Simulation summary

| Compound | Symmetry | Case | Theory | Remark | Result | expt. |
|---|---|---|---|---|---|---|
| ZrTaNb4N6 | P3m1 | at 5 GPa | PET-OMAD-S (machine-learned potential) | - | cell volume per atom 10.5 Å³ per atom | - |
| ordered MoS0.5SeTe0.5 | P21/m | (001)-plane biaxial strain: +1.2% | r2SCAN+D3(BJ) | - | cell parameter a 5.807 angstrom; unit-cell edge length b 3.366 angstrom; lattice parameter c 13.45 angstrom; D_calc 6.447 g cm⁻³; average nearest-neighbour interatomic distance 2.500 angstrom; smallest first-neighbour distance of tellurium 2.717 angstrom | - |
| alpha-Bi2Se3 | - | - | PBE+D3 | - | theoretical bandgap energy 0.20 eV | band gap 0.28 eV (tetradymite type) |
| PbSb2O6 | R-3m | - | MACE-MPA-0 (machine-learned potential) | - | minimum optical phonon frequency ω_min at the Γ point (imaginary modes negative) 35.64 1/cm | - |
| cubic Cs3Sb | Fm-3m | - | PBE | - | hole eff. mass (directional harmonic avg.) 0.771 m₀ | - |
| Cd4As2Se | P-6m2 | - | optB88-vdW | - | DOS within ~0.2 eV of EF 0.100 states/eV per atom | - |
| AsSe | Fm-3m | - | PBE | doubtful | DOS within ~0.2 eV of EF 0.642 states/eV per atom; mean Fermi speed 12.74 10⁵ m/s | - |
| Ge2Y2Te5 | P-3m1 | -1.5% biaxial strain in the (0001) plane | rVV10 | - | ε⊥ (normal to the (0001) plane) 1.134 % | - |
| YAlO3 | Imma | +2% equibiaxial strain in (001), other strain components zero | PBEsol | - | me* 0.81 m₀ | - |
| InB6P2Sb5 | R3m | - | MACE-MPA-0 (machine-learned potential) | - | Voigt–Reuss–Hill shear modulus 15.02 GPa; E_VRH 40.95 GPa; C11 131.6 GPa; C12 57.86 GPa; C13 25.70 GPa; C33 46.16 GPa | - |
| Ga6N5P | Cm | +2% biaxial strain in the (001) plane | PBE | - | cell volume per atom 13.4 Å³ per atom | - |
| Sr2CaTi3O9 | Cmmm | uniaxial strain ε = -2% along [010] | MACE-MPA-0 (machine-learned potential) | - | E_strained − E_unstrained 4.057 meV per atom; σ (uniaxial, tension positive) -5.383 GPa | - |
| SnSeTe | Pm | - | PBE+D3(BJ) | - | Sn-site bond length averaged over the 8 nearest neighbours 3.141 angstrom | - |
| 6H-perovskite LiBa3Ru2O9 | - | - | PBE | not the ground state | D_calc 6.031 g cm⁻³; average nearest-neighbour interatomic distance 2.135 angstrom; cell parameter a 5.827 angstrom; lattice parameter c 14.33 angstrom; Li-site bond length averaged over the 6 nearest neighbours 2.146 angstrom | a = 5.782, c = 14.149 Å (293 K, diffraction) |
| Sn2Ge3Si3 | Cm | - | PBEsol | - | DOS within ~0.4 eV of EF 0.068 states/eV per atom | - |
| ordered Hf0.5Zr0.5O2 | Pc | (001)-plane biaxial strain: -0.8% | PBEsol | - | cell volume per atom 10.9 Å³ per atom | - |
| MoReSe4 | P-6m2 | - | r2SCAN+rVV10 | - | DOS within ~0.2 eV of EF 0.376 states/eV per atom; spin polarisation near the Fermi level 80.56 %; largest on-site spin moment 0.950 μB | - |
| ordered Mg0.25Zn0.75O | P3m1 | uniaxial strain ε = -2% along [0001] | PBE0@PBE | - | theoretical minimum direct band gap 3.778 eV | Mg0.25Zn0.75O (alloy, P63mc): band gap 3.83 eV (film, optical absorption) |
| WSnSe4 | P3m1 | - | rVV10 | - | cell volume per atom 24.5 Å³ per atom | - |
| HfSn3O8 | I-42m | - | r²SCAN | - | formation energy -2.27 eV atom⁻¹ | - |
| hcp Ir | P63/mmc | (11-20)-plane biaxial strain: +1.5% | MEAM (force field) | - | cell volume per atom 14.5 Å³ per atom | unstrained Ir (Fm-3m): volume 14.15 Å³/atom (diffraction) |
| TlBiSe2 | R-3m | (0001)-plane biaxial strain: +2% | SevenNet-l3i5 (machine-learned potential) | without LO-TO splitting | highest phonon wavenumber at q = 0 (without LO–TO splitting) 133 1/cm | - |
| PbI2 | - | free-standing 2D crystal | PBE0@PBE | - | theoretical bandgap energy 3.95 eV | - |
| RbKBrI | P4/mmm | +3.6% biaxial strain in the (001) plane, other dimensions held | PET-OMAD-S (machine-learned potential) | - | E_strained − E_unstrained 9.786 meV per atom; mean in-plane stress (negative in compression) 0.921 GPa | - |